Calculated properties

With r²SCAN+rVV10, we obtain for Sc₄Sn₃ [I4̄3d] a volume of 23.6 Å³/atom.
Calculations on Ga₃SnTe₄ [C2/m] with r²SCAN+rVV10 yield a volume of 32.2 Å³/atom.
With r²SCAN, we obtain for Hf₃Nb₂Sb₃ [P4/nmm] a volume of 21.6 Å³/atom.
Calculations on BaSSrTe [R3m] with HSE06+D3 yield a volume of 33.2 Å³/atom.
Calculations on scheelite-type GeO₄Zr with PBEsol yield a volume of 10.4 Å³/atom. As measured, GeO4Zr (I41/a) has a volume of 10.41 Å³/atom (diffraction).
With r²SCAN+rVV10, we obtain for LaCuTe2 [Pnma] a volume of 28.0 Å³/atom.
With r²SCAN, we obtain for MgO₆PdTe [P4₂nm] a volume of 10.8 Å³/atom.
With r²SCAN, we obtain for FeReV₆ [I4/mmm] a volume of 13.1 Å³/atom.
With r²SCAN+rVV10, we obtain for MgTe₄Zn₃ [P4̄3m] a volume of 29.4 Å³/atom.
Calculations on Ba2MgGe2O7 [P-421m] with r²SCAN+rVV10 yield a volume of 16.1 Å³/atom.
With r²SCAN, we obtain for RbBaHf6N9 [C2] a volume of 14.9 Å³/atom.
Calculations on K2AgBi [Cmcm] with r²SCAN+rVV10 yield a volume of 34.8 Å³/atom. In the lab, K2AgBi (C2221) shows a volume of 35.01 Å³/atom (diffraction).